At the r2SCANh level, boron nitride [P-6m2, no. 187] (uniaxially strained by -4.5% along [1-100]) shows a computed minimum direct band gap of 5.865 eV. Experiment gives BN (hexagonal (layered), P63/mmc) a smallest direct gap of 6.42 eV (film, 300 K, photocurrent excitation spectroscopy).